Simulation summary

At the r2SCAN+rVV10 level, the TaSb2(10-1)/ScBO3(10-14) interface (remark: this method failed a lab check: work of separation) shows a work of separation W_sep of 0.454 J/m².

At the r2SCAN level, the Ga/ZnS(001) metal-semiconductor junction shows an interfacial energy γ of 0.405 J/m².

At the r2SCAN+rVV10 with HSE06 band edges level, TiPtGe(110)/Ge(100), coincidence cell 2 shows a VBO (TiPtGe relative to Ge) of -0.563 eV and a CBO (TiPtGe relative to Ge) of 0.271 eV.

According to r2SCAN, the Ni2Si/InGaP2(001) metal-semiconductor junction has an interfacial energy γ of 1.24 J/m².

According to r2SCAN+rVV10 with HSE06 band edges, the Au(111)/CaH2(011) interface (remark: this method failed a lab check: a barrier's change between two metals on one substrate) has an n-type Schottky barrier of 1.57 eV and a p-type Schottky barrier of 2.56 eV.

At the r2SCAN level, LuZr (space group P-6m2) shows a net magnetization of 0.04 μB per atom.

At the r2SCAN+rVV10 level, the NbSi2(0001)/CsICl2(01-12) interface shows a minimum interfacial distance of 2.37 angstrom and an interfacial dipole of -1.26 eV.

At the r2SCAN+rVV10 level, the TlI(001)/SnO2(100) interface shows a work of separation W_sep of 0.557 J/m², a minimum interfacial distance of 2.59 angstrom and an interfacial dipole of -1.34 eV.

According to r2SCAN+rVV10, the Pb(001)–TiC(001) (rock salt type) interface has a work of separation W_sep of 0.960 J/m², an adhesion energy W_ad (capped at twice the metal's surface energy) of 0.933 J/m², a wetting angle θ of 0 degrees and an interfacial distance of 2.44 angstrom.

According to r2SCAN+rVV10 with HSE06 band edges, BaZrO3(110)/tetragonal BaTiO3(100) has a VBO (BaZrO3 relative to BaTiO3) of 0.0925 eV and a CBO (BaZrO3 relative to BaTiO3) of 1.49 eV.

According to dielectric-dependent PBE0, the a-La0.6Y0.4O1.5/4H-SiC interface (remark: a learned potential made the glass) has a calculated insulator band gap of 5.30 eV.

At the r2SCAN+rVV10 with HSE06 band edges level, Im-3m Cr(110) on Fd-3m MgSc2S4(110) (remark: this method failed a lab check: a barrier's change between two metals on one substrate) shows an n-type Schottky barrier of 0.184 eV and a p-type Schottky barrier of 2.42 eV.

According to r2SCAN, Au1 Ca2 Sr1 (space group Pnma, orthorhombic) has a volumetric mass density of 4.30 g/cc, an E_hull (compound itself excluded from the hull) of 21 meV atom⁻¹ and an E_coh per atom of 2.82 eV per atom.

According to r2SCAN+rVV10, the Li(100)/Ni5Ge3(110) interface has a work of separation W_sep of 2.48 J/m², a minimum interfacial distance of 2.42 angstrom and an interfacial contact potential of -1.61 eV.

According to r2SCAN+rVV10, the MgF2(100)/CuRhO2(01-12) interface has a work of separation W_sep of 0.828 J/m², a minimum interfacial distance of 2.06 angstrom and an interfacial dipole of 0.822 eV.

According to r2SCAN, O1 Sc4 Zr1 (space group C2/m, monoclinic) (partner: Mg(0001)) has a work of adhesion at the interface with Mg(0001) calculated with the r2SCAN functional of 1.60 J/m², a W_ad/W_coh with Mg(0001) (r2SCAN) of 1.307 and a r2SCAN interface energy with Mg(0001) of 0.26 J/m².

According to r2SCAN+rVV10 with HSE06 band edges, GeS(100)/AlTaO4(001) has a VBO (GeS relative to AlTaO4) of 3.83 eV and a CBO (GeS relative to AlTaO4) of 0.537 eV.

At the r2SCAN level, wurtzite-derived Zn2PN3 shows a calculated band-gap energy of 3.12 eV. As measured, it has a band gap of 3.7 eV (powder, diffuse reflectance).

At the HSE06 with r2SCAN's spin-orbit shift level, 1L-MoS2/1L-ZrSSe shows a calculated E_g(ZrSSe) of 1.38 eV and a calculated E_g(MoS2) of 2.07 eV.

At the r2SCAN+rVV10 level, Al(001) on CaF2(111) (fluorite structure) (remark: this method failed a lab check: a work of adhesion's change between two substrates) shows a work of separation W_sep of 0.350 J/m², an adhesion energy W_ad (capped at twice the metal's surface energy) of 0.350 J/m² and a wetting angle θ of 135 degrees.

At the r2SCAN+rVV10 with HSE06 band edges level, Fd-3m Si(100) on P4/nmm Ba2OTe(001) shows a VBO (Si relative to Ba2OTe) of 1.21 eV and a CBO (Si relative to Ba2OTe) of -0.0943 eV.

According to r2SCAN+rVV10 with HSE06 band edges, Li2CN2(213)/trigonal La2O3(0001) has a VBO (Li2CN2 relative to La2O3) of 0.720 eV and a CBO (Li2CN2 relative to La2O3) of 0.364 eV.

At the r2SCAN+rVV10 with HSE06 band edges level, Ca2SiO4(100)/GaSb(110) shows a VBO (Ca2SiO4 relative to GaSb) of -2.49 eV and a CBO (Ca2SiO4 relative to GaSb) of 2.83 eV.

According to r2SCAN+rVV10, the FeP2(010)/monoclinic Ga2O3(100) interface has a work of separation W_sep of 0.363 J/m², a minimum interfacial distance of 1.65 angstrom and an interfacial dipole of 1.02 eV.

At the r2SCAN+rVV10 level, the TiAl3(112)/TiAl(101) interface shows a work of separation W_sep of 3.77 J/m², a minimum interfacial distance of 2.72 angstrom and an interfacial contact potential of -0.175 eV.

At the r2SCAN+rVV10 level, Im-3m Ta(100) on I-42m Zr3GeO8(001) (remark: this method failed a lab check: work of separation) shows a work of separation W_sep of 2.81 J/m².

At the r2SCAN+rVV10 with HSE06 band edges level, the HfTe2(0001)/rhombohedral LaAlO3(0001) interface (remark: this method failed a lab check: a barrier's change between two metals on one substrate) shows an n-type Schottky barrier of 3.01 eV and a p-type Schottky barrier of 2.24 eV.

At the r2SCAN+rVV10 level, R-3m B13C2(0001) on P63/mmc La(0001) shows a work of separation W_sep of 3.64 J/m², a minimum interfacial distance of 2.49 angstrom and an interfacial contact potential of 1.43 eV.

At the r2SCAN+rVV10 with HSE06 band edges level, SiGe(110)/CuCl(110) shows a VBO (SiGe relative to CuCl) of 1.22 eV and a CBO (SiGe relative to CuCl) of -0.139 eV.

At the r2SCAN+rVV10 with HSE06 band edges level, MgAl2C2(0001)/Cu2O(111) shows a VBO (MgAl2C2 relative to Cu2O) of 0.113 eV and a CBO (MgAl2C2 relative to Cu2O) of 0.687 eV.

According to r2SCAN+rVV10, Pm-3m HfRu(100) on Pm-3n Mo3Ga(100), fit 2 has a work of separation W_sep of 4.27 J/m², a minimum interfacial distance of 2.27 angstrom and an interfacial contact potential of -0.0563 eV.

At the r2SCAN+rVV10 level, Cu(001) on LaInO3(100) (orthorhombic perovskite structure) (remark: this method failed a lab check: a work of adhesion's change between two substrates) shows a work of separation W_sep of 1.48 J/m², an adhesion energy W_ad (capped at twice the metal's surface energy) of 1.48 J/m² and a wetting angle θ of 105 degrees.